CdO (P4/nmm) by DFT (LDA) -> frequency of the lowest Γ-point optical mode (negative values denote imaginary frequencies) -210.4 cm-1
MoNbP4Ta2 (P3m1), (0001) in-plane biaxial strain of +4.5% by WC -> DOS near E_F (about ±0.2 eV) 0.281 states/eV per atom, energy relative to the unstrained structure 53.29 meV/atom, average in-plane stress (σ_xx + σ_yy)/2 (tensile > 0) 11.79 GPa
AlFe (Pm-3m), at 2.5 GPa by PBE+D2 -> DOS near E_F (about ±0.2 eV) 1.047 states/eV per atom, mean carrier speed at the Fermi energy 3.295 10⁵ m/s, electron spin polarization in an energy window around E_F -73.36 %, largest atomic spin magnetic moment 0.697 μ_B; vs experiment: AlFe (Pm-3m) at ambient pressure: ordered moment 0 μB (for Fe)
InBAs2 (R3m) by AM05 -> atomic volume 20 Å^3/atom
Co2MoSi6 (P-3m1), at 5 GPa by DFT-PBE -> DOS near E_F (about ±0.2 eV) 0.365 states/eV per atom
ordered ZnS0.5Se0.5 (P3m1) by PBE0 -> theoretical direct gap E_g,dir 3.534 eV
Cd2Zn4S3Te3 (Cm), +3% biaxial strain in the (001) plane, other dimensions held by DFT-r2SCAN (remark: doubtful) -> harmonic mean of the directional hole effective masses 0.285 m_0
BaO6SrTi2 (P4/mmm), shear strain of +4.5% between the [110] and [001] directions by DFT-PBE -> CBM effective mass 0.59 m_0
CaGaSiH (P3m1) by PET-OMAD-S (machine-learned potential) (remark: without LO-TO splitting) -> highest phonon wavenumber at q = 0 (without LO–TO splitting) 1137 cm-1
HfO8TiW2 (Pm), uniaxial [010] strain of -3% by DFT-PBEsol -> lattice parameter a 4.858 Å, lattice constant b 2.831 Å, c lattice constant 9.725 Å, calculated density 8.964 g/cc, mean distance to the closest neighbouring atom 1.966 Å, minimum first-shell coordination distance d_min of W 1.943 Å
YGe2TaO6 (Fm-3m) by DFT-PBE -> theoretical band gap 1.3 eV
Ga4SSe2Te (R3m), uniaxial [11-20] strain of -1.5% by PBE+D3(BJ) -> strain averaged over the two transverse directions 0.354 %